Relaxed structures from a DFT study of H on O's site in Al2O3 (R-3c); H relaxed off the site, like an interstitial beside a vacancy

They can include metastable forms, forms that only their symmetry keeps from distorting, and reference structures, such as a clean host or a free molecule. Many lattices were held, and may come from another functional.

A supercell with the defect (32 Al, 1 H and 47 O atoms, charge -2, net moment 1 μB), relaxed in r2SCAN:
80
Lattice="-4.7539 -8.2341 0 -9.5079 0 0 -4.7539 -2.7447 -8.6536" pbc="T T T"
Al -14.266 -8.23 -8.426
Al -9.528 -8.209 -8.45
Al -11.891 -4.095 -8.396
Al -7.124 -4.121 -8.394
O -8.683 -9.584 -7.733
O -15.879 -8.282 -7.673
O -11.063 -2.644 -7.712
O -13.352 -9.601 -7.559
O -11.181 -8.324 -7.594
O -8.783 -6.754 -7.566
O -13.525 -6.747 -7.582
O -10.961 -5.485 -7.563
O -6.22 -5.507 -7.569
O -13.565 -4.244 -7.608
O -8.769 -4.233 -7.567
O -6.418 -2.62 -7.57
Al -4.74 -2.659 -6.761
Al -7.115 -6.979 -6.734
Al -11.89 -6.855 -6.726
Al -9.561 -2.744 -6.727
Al -11.927 -9.599 -6.254
Al -14.273 -5.485 -6.267
Al -9.459 -5.514 -6.243
H -12.024 -3.477 -6.041
Al -12.18 -1.839 -5.623
O -15.045 -9.796 -5.37
O -10.365 -9.636 -5.38
O -7.873 -8.155 -5.376
O -12.658 -8.132 -5.415
O -15.178 -6.892 -5.414
O -10.439 -6.865 -5.411
O -12.638 -5.658 -5.389
O -7.816 -5.627 -5.408
O -5.462 -4.008 -5.422
O -8.04 -2.741 -5.403
O -10.072 -4.089 -5.326
Al -14.297 -8.275 -4.576
Al -9.534 -8.233 -4.552
Al -11.837 -4.156 -4.582
Al -7.092 -4.111 -4.574
Al -11.912 -6.877 -4.085
Al -7.138 -6.869 -4.099
Al -9.473 -2.782 -4.069
Al -4.665 -2.704 -4.141
O -11.152 -5.394 -3.253
O -6.383 -5.384 -3.258
O -6.371 -2.856 -3.254
O -6.221 -8.253 -3.248
O -10.986 -8.21 -3.229
O -13.55 -6.992 -3.246
O -8.778 -6.95 -3.246
O -8.54 -4.129 -3.226
O -3.82 -4.135 -3.235
O -8.773 -1.271 -3.246
O -4.073 -1.201 -3.153
O -11.065 -2.879 -3.138
Al -9.503 -5.489 -2.399
Al -4.74 -5.496 -2.414
Al -7.117 -1.375 -2.398
Al -2.387 -1.385 -2.391
Al -14.251 -8.229 -1.914
Al -9.525 -8.217 -1.892
Al -11.876 -4.126 -1.923
Al -7.116 -4.115 -1.936
O -12.61 -8.351 -1.092
O -7.864 -8.34 -1.058
O -10.228 -6.728 -1.103
O -5.525 -6.74 -1.134
O -12.808 -5.481 -1.11
O -8.038 -5.488 -1.082
O -10.206 -4.218 -1.105
O -5.482 -4.217 -1.08
O -7.853 -2.642 -1.09
O -3.104 -2.636 -1.072
O -10.434 -1.354 -1.067
O -5.676 -1.394 -1.094
Al -7.134 -6.859 -0.236
Al -9.505 -2.743 -0.245
Al -4.755 -2.73 -0.23
Al -11.886 -6.837 -0.114

A supercell with the defect (64 Al, 1 H and 95 O atoms, charge -2, net moment 1 μB), relaxed in r2SCAN:
160
Lattice="9.5079 -5.4894 -4.3268 0 10.9788 -4.3268 9.5079 5.4894 4.3268" pbc="T T T"
Al 9.506 5.587 -6.766
Al 9.523 2.772 -6.256
Al 7.08 6.885 -6.259
H 11.735 4.741 -6.047
Al 11.589 6.386 -5.63
O 8.592 1.381 -5.41
O 6.411 2.644 -5.409
O 11.148 2.565 -5.38
O 8.798 4.234 -5.417
O 6.193 5.486 -5.416
O 13.48 6.675 -5.367
O 8.637 6.833 -5.386
O 11.135 8.315 -5.373
O 15.891 8.338 -5.41
O 6.364 8.372 -5.418
O 13.332 9.572 -5.407
Al 9.512 0.007 -4.564
Al 7.165 4.142 -4.571
Al 11.941 4.07 -4.578
Al 4.735 8.247 -4.561
Al 9.47 8.233 -4.561
Al 14.23 8.193 -4.578
Al 9.477 -2.721 -4.124
Al 11.892 1.338 -4.073
Al 7.133 1.383 -4.091
Al 4.76 5.488 -4.088
Al 9.609 5.521 -4.139
Al 14.291 5.457 -4.064
Al 2.367 9.635 -4.057
Al 7.112 9.617 -4.085
Al 11.861 9.585 -4.095
Al 16.62 9.603 -4.088
O 10.327 -4.093 -3.412
O 3.2 11.085 -3.388
O 7.818 -2.833 -3.274
O 5.49 1.267 -3.253
O 3.113 2.867 -3.254
O 5.692 4.118 -3.257
O 3.107 5.384 -3.252
O 7.891 5.376 -3.252
O 17.545 8.232 -3.253
O 0.688 9.481 -3.282
O 17.332 11.099 -3.257
O 10.219 -1.266 -3.241
O 8.047 0.009 -3.247
O 12.806 -0.024 -3.234
O 10.239 1.246 -3.234
O 12.629 2.821 -3.232
O 7.871 2.854 -3.245
O 10.45 4.085 -3.217
O 15.22 4.104 -3.212
O 17.375 5.386 -3.24
O 0.73 6.969 -3.242
O 5.495 6.969 -3.247
O 10.186 7.025 -3.151
O 14.996 6.971 -3.239
O 3.3 8.232 -3.236
O 12.796 8.217 -3.237
O 8.031 8.267 -3.225
O 5.482 9.496 -3.24
O 10.224 9.516 -3.232
O 14.974 9.487 -3.245
O 7.857 11.098 -3.245
O 12.604 11.075 -3.245
O 10.424 12.35 -3.242
O 15.155 12.35 -3.244
O 5.68 12.359 -3.234
O 12.712 5.343 -3.122
Al 11.88 -1.502 -2.411
Al 7.121 -1.359 -2.404
Al 4.76 2.747 -2.406
Al 9.516 2.737 -2.401
Al 14.273 2.727 -2.394
Al 11.875 6.839 -2.397
Al 2.38 6.86 -2.391
Al 7.159 6.854 -2.415
Al 16.647 6.868 -2.401
Al 4.702 10.992 -2.403
Al 9.503 10.987 -2.401
Al 14.247 10.966 -2.403
Al 4.735 0.012 -1.911
Al 9.52 -0.013 -1.923
Al 14.234 -0.029 -1.932
Al 2.388 4.104 -1.919
Al 7.148 4.12 -1.936
Al 11.894 4.104 -1.92
Al 16.64 4.116 -1.923
Al 4.79 8.219 -1.918
Al 9.51 8.249 -1.904
Al 14.263 8.229 -1.923
Al 7.123 12.351 -1.925
Al 11.882 12.356 -1.922
O 3.833 -1.395 -1.116
O 8.567 -1.356 -1.079
O 6.393 -0.096 -1.08
O 11.154 -0.13 -1.074
O 15.888 -0.119 -1.086
O 4.035 1.508 -1.117
O 8.783 1.48 -1.079
O 13.533 1.463 -1.078
O 10.972 2.73 -1.069
O 15.712 2.738 -1.083
O 1.444 2.756 -1.124
O 6.23 2.751 -1.087
O 4.058 4.032 -1.129
O 8.788 4.001 -1.077
O 13.538 3.981 -1.054
O 18.28 4.024 -1.088
O 1.655 5.576 -1.076
O 6.416 5.596 -1.089
O 11.162 5.595 -1.07
O 15.912 5.604 -1.081
O 3.846 6.846 -1.083
O 8.592 6.862 -1.066
O 13.348 6.872 -1.06
O 6.436 8.106 -1.08
O 11.162 8.131 -1.062
O 8.782 9.731 -1.073
O 13.529 9.715 -1.084
O 6.237 10.996 -1.065
O 10.965 10.985 -1.08
O 8.781 12.249 -1.084
O 13.527 12.237 -1.078
O 11.153 13.827 -1.083
O 4.193 9.641 -0.992
Al 7.13 1.379 -0.236
Al 11.884 1.351 -0.238
Al 16.629 1.367 -0.249
Al 4.765 5.48 -0.244
Al 9.514 5.487 -0.236
Al 14.263 5.488 -0.233
Al 7.136 9.606 -0.24
Al 11.885 9.613 -0.234
Al 9.506 13.736 -0.241
Al 2.371 1.4 -0.121
Al 4.748 2.74 0.221
Al 9.513 2.744 0.24
Al 14.25 2.748 0.246
Al 7.142 6.861 0.234
Al 11.891 6.868 0.246
Al 9.51 10.989 0.242
O 3.134 2.701 0.968
O 7.864 2.636 1.084
O 12.604 2.624 1.084
O 5.494 4.227 1.069
O 10.236 4.224 1.081
O 14.987 4.237 1.077
O 8.052 5.483 1.074
O 12.805 5.489 1.078
O 5.49 6.744 1.078
O 10.238 6.747 1.072
O 7.873 8.352 1.072
O 10.428 9.616 1.07
Al 7.128 4.121 1.92
Al 11.881 4.123 1.944
Al 9.521 8.234 1.913
Al 9.514 5.5 2.414
O 8.569 4.12 3.235
O 11.155 5.375 3.231
O 8.729 6.987 3.186

A supercell with the defect (32 Al, 1 H and 47 O atoms, charge -2, net moment 1 μB), relaxed in HSE06:
80
Lattice="-4.7509 -8.2288 0 -9.5018 0 0 -4.7509 -2.7429 -8.6486" pbc="T T T"
Al -14.26 -8.225 -8.419
Al -9.527 -8.2 -8.447
Al -11.884 -4.093 -8.391
Al -7.121 -4.117 -8.388
O -8.685 -9.574 -7.739
O -15.871 -8.277 -7.669
O -11.061 -2.646 -7.707
O -13.347 -9.596 -7.553
O -11.178 -8.318 -7.591
O -13.518 -6.742 -7.578
O -8.778 -6.748 -7.562
O -10.955 -5.482 -7.558
O -6.216 -5.502 -7.564
O -13.555 -4.24 -7.602
O -8.766 -4.23 -7.563
O -6.415 -2.618 -7.566
Al -4.735 -2.649 -6.762
Al -7.112 -6.975 -6.73
Al -11.884 -6.851 -6.723
Al -9.561 -2.745 -6.723
Al -14.265 -5.479 -6.262
Al -11.921 -9.594 -6.249
Al -9.453 -5.513 -6.238
H -12.01 -3.477 -6.026
Al -12.175 -1.837 -5.604
O -15.041 -9.794 -5.364
O -10.359 -9.63 -5.378
O -12.654 -8.129 -5.411
O -7.871 -8.146 -5.37
O -15.17 -6.888 -5.412
O -10.434 -6.862 -5.408
O -12.631 -5.658 -5.386
O -7.811 -5.623 -5.406
O -5.456 -4.004 -5.417
O -8.036 -2.741 -5.399
O -10.063 -4.089 -5.323
Al -14.291 -8.27 -4.574
Al -11.825 -4.165 -4.574
Al -7.088 -4.108 -4.573
Al -9.53 -8.228 -4.55
Al -11.907 -6.877 -4.082
Al -7.136 -6.864 -4.096
Al -9.467 -2.781 -4.066
Al -4.665 -2.703 -4.134
O -11.146 -5.394 -3.251
O -6.381 -5.379 -3.257
O -6.369 -2.855 -3.251
O -10.981 -8.206 -3.227
O -6.22 -8.248 -3.247
O -13.544 -6.99 -3.244
O -8.775 -6.945 -3.243
O -8.536 -4.127 -3.223
O -3.819 -4.135 -3.234
O -8.771 -1.271 -3.244
O -11.064 -2.879 -3.142
O -4.074 -1.198 -3.148
Al -9.499 -5.486 -2.397
Al -4.738 -5.494 -2.415
Al -7.115 -1.375 -2.396
Al -2.389 -1.385 -2.391
Al -14.244 -8.224 -1.912
Al -9.521 -8.211 -1.887
Al -11.872 -4.124 -1.92
Al -7.114 -4.112 -1.934
O -12.605 -8.348 -1.093
O -7.86 -8.335 -1.056
O -10.224 -6.724 -1.101
O -5.527 -6.735 -1.139
O -12.802 -5.477 -1.112
O -8.036 -5.484 -1.081
O -10.202 -4.215 -1.105
O -5.481 -4.213 -1.079
O -7.85 -2.641 -1.089
O -3.104 -2.634 -1.072
O -10.43 -1.354 -1.067
O -5.675 -1.393 -1.093
Al -7.131 -6.855 -0.237
Al -9.501 -2.741 -0.245
Al -4.754 -2.727 -0.231
Al -11.884 -6.833 -0.111

A supercell with the defect (32 Al, 1 H and 47 O atoms, charge -2, net moment 1 μB), relaxed in PBEsol:
80
Lattice="-4.7727 -8.2666 0 -9.5455 0 0 -4.7727 -2.7555 -8.6721" pbc="T T T"
Al -9.568 -8.242 -8.462
Al -14.325 -8.263 -8.439
Al -11.941 -4.109 -8.399
Al -7.155 -4.138 -8.412
O -8.711 -9.622 -7.736
O -15.945 -8.318 -7.684
O -11.113 -2.645 -7.715
O -13.404 -9.641 -7.575
O -11.227 -8.36 -7.608
O -13.581 -6.773 -7.598
O -8.82 -6.778 -7.583
O -11.004 -5.509 -7.576
O -6.247 -5.531 -7.586
O -13.629 -4.266 -7.627
O -8.808 -4.25 -7.584
O -6.447 -2.63 -7.586
Al -4.765 -2.676 -6.778
Al -7.146 -7.003 -6.75
Al -11.94 -6.883 -6.741
Al -9.596 -2.757 -6.74
Al -11.975 -9.637 -6.264
Al -14.332 -5.509 -6.279
Al -9.499 -5.537 -6.253
H -12.096 -3.52 -6.09
Al -12.223 -1.837 -5.653
O -15.101 -9.834 -5.382
O -10.403 -9.68 -5.39
O -12.708 -8.165 -5.425
O -7.904 -8.178 -5.39
O -15.241 -6.917 -5.424
O -10.483 -6.893 -5.421
O -12.692 -5.69 -5.398
O -7.847 -5.649 -5.421
O -5.482 -4.023 -5.433
O -8.074 -2.752 -5.414
O -10.113 -4.101 -5.339
Al -14.354 -8.306 -4.587
Al -9.57 -8.266 -4.564
Al -11.884 -4.175 -4.601
Al -7.122 -4.126 -4.586
Al -11.96 -6.907 -4.089
Al -7.167 -6.895 -4.104
Al -9.513 -2.79 -4.074
Al -4.685 -2.713 -4.148
O -6.244 -8.282 -3.255
O -8.816 -6.979 -3.251
O -11.199 -5.414 -3.26
O -6.412 -5.403 -3.264
O -6.397 -2.869 -3.259
O -11.029 -8.243 -3.233
O -13.605 -7.022 -3.25
O -3.835 -4.15 -3.246
O -8.573 -4.145 -3.233
O -8.81 -1.273 -3.25
O -4.095 -1.204 -3.16
O -11.113 -2.892 -3.147
Al -9.543 -5.51 -2.407
Al -4.76 -5.517 -2.422
Al -7.146 -1.382 -2.401
Al -2.4 -1.391 -2.407
Al -14.309 -8.262 -1.913
Al -9.565 -8.248 -1.89
Al -11.926 -4.143 -1.926
Al -7.146 -4.131 -1.936
O -12.66 -8.384 -1.088
O -7.896 -8.375 -1.062
O -10.272 -6.752 -1.102
O -5.547 -6.765 -1.133
O -12.861 -5.504 -1.111
O -8.074 -5.51 -1.084
O -10.248 -4.238 -1.108
O -5.504 -4.236 -1.082
O -7.884 -2.651 -1.09
O -3.119 -2.646 -1.077
O -10.481 -1.36 -1.071
O -5.704 -1.396 -1.09
Al -9.547 -2.756 -0.252
Al -7.165 -6.887 -0.239
Al -4.776 -2.741 -0.233
Al -11.935 -6.862 -0.116
